Computed values

crystal & symmetry & experimental value & method & remark & theoretical electronic band gap [eV] \\
\hline
Sr2RhTaO6 & Fm-3m & - & hybrid DFT (HSE06) & - & 3.30 \\
CuInBr4 & P-42c & - & hybrid DFT (HSE06) & - & 2.57 \\
Ca4MgZnGa2 & R-3m & - & DFT (r2SCAN) & - & 0.00 \\
CePa2Pu3P6 & C2/m & - & hybrid DFT (HSE06) & - & 0.00 \\
Sc4AlN2S & P-6m2 & - & DFT (r2SCAN) & - & 0.00 \\
Ta6WRu5 & Immm & - & DFT (r2SCAN) & - & 0.00 \\
LaCrSeO6 & P-31c & - & hybrid DFT (HSE06) & - & 3.87 \\
KLiPu2O4 & Cmcm & - & DFT (r2SCAN) & - & 0.78 \\
SrMgBiI & R-3m & - & r²SCAN+rVV10 & - & 1.67 \\
K2Y4Sn2S11 & P4/ncc & - & hybrid DFT (HSE06) & - & 2.37 \\
C6H18N2O6S2Zn & C2/c & - & hybrid DFT (HSE06) & - & 6.35 \\
C12H10Cl3NO3S & P21/m & - & hybrid DFT (HSE06) & - & 4.81 \\
Na3Y3NpTe8 & R-3m & - & hybrid DFT (HSE06) & - & 1.30 \\
ZnGeF6 & P-31c & - & hybrid DFT (HSE06) & - & 7.18 \\
CsKUCl6 & P-31c & - & hybrid DFT (HSE06) & - & 3.33 \\
Ba2MnF6 & P-3m1 & - & GW (G0W0 from r²SCAN) & - & 7.89 \\
α-BiB3O6 & C2 & band gap = 4.55 eV (single crystal) & hybrid DFT (HSE06) & - & 5.29 \\
Sr2YUO6 & P21/c & - & r²SCAN+U & - & 2.70 \\
CePrH2Cl4 & P-6m2 & - & hybrid DFT (HSE06) & 4f levels left out & 4.32 \\
MnAlIrO6 & P-31c & - & hybrid DFT (HSE06) & - & 0.00 \\
Ca6In5 & Immm & - & DFT (r2SCAN) & - & 0.00 \\
KSr2RuO5 & Immm & - & hybrid DFT (HSE06) & - & 2.68 \\
Ba2EuCmO6 & Fm-3m & - & DFT (r2SCAN) & - & 0.18 \\
zircon LuVO4 & - & band gap = 3.8 eV (single crystal) & hybrid DFT (HSE06) & - & 4.48 \\
Ba2ReH7 & Fmm2 & - & hybrid DFT (HSE06) & - & 2.39 \\
FePtSe4 & C2/m & - & hybrid DFT (HSE06) & - & 0.00 \\
LuZnPO & R-3m & - & hybrid DFT (HSE06) & - & 1.77 \\
Sr3Au4In4 & Immm & - & DFT (r2SCAN) & - & 0.00 \\
K3HoV2O8 & P-3m1 & - & hybrid DFT (HSE06) & 4f levels left out & 4.98 \\
oxyapatite (Ca10O(PO4)6) & - & - & hybrid DFT (HSE06) & - & 4.42 \\
FeNiIr2 & P4/mmm & - & hybrid DFT (HSE06) & - & 0.00 \\
VW2Mo5 & I4/mmm & - & DFT (r2SCAN) & - & 0.00 \\